First-principles data

HISS predicts that Ta2Ti2VN5 [P-6m2] has a calculated bandgap energy of 0.00 eV.

MVS predicts that CuCd2GaSe4 [I-42m] has a calculated bandgap energy of 1.24 eV.

HSE12 predicts that Ta2AgBr12 [P-1] has a calculated bandgap energy of 0.00 eV.

GGA-PBEsol predicts that rhombohedral Rh5Sn [R32] has a calculated bandgap energy of 0.00 eV.

HSE gives orthorhombic HfTaWMo [Cmm2] a calculated bandgap energy of 0.00 eV.

N12-SX predicts that trigonal SrCa2N2 [P-3m1] has a calculated bandgap energy of 2.63 eV.

HSE12s gives HfPtNiZn [Imm2] a calculated bandgap energy of 0.00 eV.

DFT-LDA predicts that tetragonal ordered NaMgSb0.5As0.5 [P4/nmm] (2 + 2 superlattice) has a calculated bandgap energy of 0.70 eV.

r2SCAN0 predicts that CdHg2ZnTe4 [Pmm2] has a calculated bandgap energy of 1.67 eV.

TPSS gives trigonal Y6O [P-31m] a calculated bandgap energy of 0.00 eV.

MS1 gives V2MoCr [F-43m] (+1.5% biaxial strain in the (001) plane) a calculated bandgap energy of 0.00 eV.

r²SCAN predicts that tetragonal BaTiN2 [I-42d] has a calculated bandgap energy of 2.15 eV.

r²SCAN predicts that cubic VTaNbIr [F-43m] (on the lattice of TiTaNbIr) has a calculated bandgap energy of 0.00 eV.

HSE gives monoclinic BaC2N2Se2 [C2/c] a calculated bandgap energy of 4.55 eV.

HSE predicts that tetragonal BaMn2Sb2 [I4/mmm] (+3% uniaxial strain along [100], other dimensions held) (remark: not the ground state) has a calculated bandgap energy of 0.00 eV. When unstrained BaMn2Sb2 (tetragonal ThCr2Si2-type, I4/mmm) is measured, the band gap is 0.41 eV (four-probe electrical resistivity).

GGA-PBEsol gives Cu2Al3 [P-3m1] (on the lattice of Pt2Al3) a calculated bandgap energy of 0.00 eV.